Compound; Symmetry; Case; experiment; Functional; Remark; Result
orthorhombic chromia; Immm; -; Cr2O3 (R-3c): volume 9.64 Å³/atom (298 K, diffraction); MACE-MPA-0 (machine-learned potential); not the ground state; volume 11 A^3/atom
tetragonal Cu2Te2O5Cl2; P-4; sulfur replacing chlorine (S_Cl), x_S = 25%; -; DFT-PBEsol; not the ground state; "M_tot per cell 3 Bohr magnetons; largest single-site spin moment (m_max) 0.562 Bohr magnetons"
tetragonal TiAlN (titanium aluminum nitride); I-4m2; (100) surface plane, 8.3-Å-thick slab; -; DFT (LDA); -; E_vac − EF 3.5 eV
rhombohedral Sc2AsS; R-3m; molybdenum replacing scandium (Mo_Sc), site fraction 1/14; -; hybrid DFT (HSE06); -; density of states within about 0.4 eV of the Fermi energy 0.266 states/eV per atom
USb2; P4/nmm; neutral U interstitial, 24-atom cell, U-rich; -; DFT-PBEsol; -; defect formation energy 1.2 eV
cubic CaSiO3 perovskite; Pm-3m; Pd substituting for Ca, 25% Pd; -; MS-B86bl; -; "M_tot per cell 2 Bohr magnetons; largest single-site spin moment (m_max) 1.300 Bohr magnetons"
tetragonal Sr2Pt4Si3 (strontium platinum silicide); I-4m2; (100) surface plane, 8.3-Å-thick slab; -; DFT (r2SCAN); -; "nearest-neighbor distance averaged over all atoms 2.553 Å; height difference between the highest and lowest nuclei in the film 6.849 Å; shortest nearest-neighbor distance 2.338 Å"
rhombohedral Pt-Ni compound Pt3Ni(11-20) surface; R-3m; 5.4-Å-thick slab; -; hybrid DFT (HSE06); doubtful: it includes the strain energy of another functional's geometry; γ_surf 2.2 J/m^2
triclinic YHf2Zr3N6 (yttrium hafnium zirconium nitride); P-1; neutral zirconium vacancy (V_Zr) (site 2 of 2), 36 atoms per supercell, pure elements as reference; -; r2SCAN+SOC; doubtful: it includes the strain energy of another functional's geometry; defect formation energy 2.3 eV
tetragonal tantalum phosphide; I41md; niobium replacing tantalum (Nb_Ta), x_Nb = 10%; -; DFT (r2SCAN); -; "lattice parameter a 3.326 Å; lattice parameter c 11.40 Å; ⟨dNN⟩ (dopant site, 6-fold coordination) 2.534 Å; per-atom volume change ΔV/V0 0.046 %"
orthorhombic Ag2CaTeSe4; Imma; neutral silver vacancy (V_Ag) (site 1 of 2), 32-atom host supercell; -; DFT (r2SCAN); -; "mean radial shift ⟨Δr⟩ of the defect's first neighbours (negative if inward) -0.018 Å; maximum atomic displacement in the host lattice 0.211 Å"
tetragonal Ir-Co-Zn compound Ir2CoZn; I-4m2; -; -; DFT-PBEsol; without LO-TO splitting; highest Γ-point phonon frequency 245 1/cm
cubic Pd-Cu-Zn-Al compound PdCuZnAl(110) surface; F-43m; 10.6-Å-thick slab; -; BEEF-vdW; -; calculated bandgap 0.0 eV
tetragonal IrNiO4 (iridium nickel oxide); I41md; -; -; LDA (VWN); -; "density of states within about 0.4 eV of the Fermi energy 0.682 states/eV per atom; largest single-site spin moment (m_max) 0.000 Bohr magnetons"
triclinic Ag-In-Sn compound Ag5In2Sn2(001) surface; P-1; 11.2-Å-thick slab; -; PBEsol+D3+SOC; -; calculated bandgap 0.0 eV
hexagonal CoAl6Ge2 (cobalt aluminum germanide); P-62m; (10-10) surface plane, 23.0-Å-thick slab; -; DFT (LDA); doubtful: it includes the strain energy of another functional's geometry; γ_surf 0.9 J/m^2
monoclinic Li4Cs4Se3S; Cm; -; -; AM05; doubtful: it includes the strain energy of another functional's geometry; mixing energy relative to CsLiSe and CsLiS in the Cmcm structure 0.911 meV/atom
tetragonal Cr-Pd compound CrPd4(110) surface; I4/m; 4.3-Å-thick slab; -; DFT-PBEsol; not the ground state; γ_surf 2.1 J/m^2
orthorhombic Y4BSe3; Cmmm; -; -; hybrid DFT (HSE06); -; bulk modulus B0 80 GPa
tetragonal Mn-Ir-Co compound MnIr2Co; I-4m2; -; -; MACE-MPA-0 (machine-learned potential); -; "Voigt–Reuss–Hill shear modulus 145.4 GPa; polycrystalline Young's modulus (Hill) 366.0 GPa; stiffness matrix element C11 391.0 GPa; stiffness matrix element C12 205.6 GPa; stiffness matrix element C13 168.4 GPa; stiffness matrix element C33 410.2 GPa"
Zr3PtPd2Al3; P-62m; -; -; HISS; -; calculated bandgap 0.0 eV
tetragonal Ti-Rh-Ag compound Ti4RhAg; P4/mmm; -; -; DFT-PBEsol; -; volume 16 A^3/atom
trigonal BaSrPd2P2 (barium strontium palladium phosphide); P-3m1; arsenic replacing phosphorus (As_P), site fraction 1/8; -; BEEF-vdW; doubtful: it includes the strain energy of another functional's geometry; energy of substitution 0.1 eV
tetragonal MgNi2Si2 (magnesium nickel silicide); I4/mmm; germanium replacing silicon (Ge_Si), site fraction 1/10; -; hybrid DFT (HSE06); -; energy of substitution 0.4 eV
monoclinic Sb2SeTe2; C2/m; 2D form, thickness 1 layer; bulk Sb2SeTe2 (R-3m): band gap 0.34 eV (296 K, optical transmission); r2SCAN+D3(BJ); -; calculated minimum vertical band gap 0.939 eV
cubic Mg-Co compound MgCo; Fd-3m; neutral cobalt-on-magnesium antisite defect (Co_Mg), 24-atom host supercell; -; TM; doubtful: the cells may differ in a second way, such as a distortion that only some of them made, so their differences needn't come from the stated change; "density of states within about 0.4 eV of the Fermi energy 0.882 states/eV per atom; spin polarization ratio near the Fermi energy -48.96 %"
orthorhombic Ga3PAs2(010) surface; Cmc21; 10.2-Å-thick slab; -; MACE-MPA-0+D3(BJ) (machine-learned potential); -; γ_surf 0.8 J/m^2
orthorhombic Sr-Mg-In-Al compound SrMgInAl2; Imm2; neutral oxygen interstitial (O_i), 25-atom host supercell; -; r2SCAN+D3(BJ); -; density of states within about 0.4 eV of the Fermi energy 0.258 states/eV per atom
trigonal diiron silicide; P-3m1; iridium replacing iron (Ir_Fe) (next to 2 Fe and 6 Si), site fraction 1/24; -; DFT (r2SCAN); doubtful: the cell isn't fully relaxed; "density of states within about 0.4 eV of the Fermi energy 0.479 states/eV per atom; spin polarization ratio near the Fermi energy 5.77 %; M_tot per cell 29.21 Bohr magnetons; largest single-site spin moment (m_max) 2.859 Bohr magnetons"
tetragonal Y-Rh-Au compound YRhAu2; P4/mmm; neutral argon interstitial (Ar_i), 32 atoms per supercell, pure elements as reference; -; PET-MAD-S 1.6 (machine-learned potential); doubtful; defect formation energy 5.1 eV
triclinic TiSn2Te3Se3; P1; -; -; mBEEF; doubtful: it includes the strain energy of another functional's geometry; E_f -0.4 eV per atom
TaNi6Zn; P-6m2; neutral Zn-on-Ni antisite (site 1 of 2), 24-atom cell; -; vdW-DF-cx; doubtful: the average over energy may be far from the value at the Fermi level itself, and can even change the other way; density of states within about 0.4 eV of the Fermi energy 0.588 states/eV per atom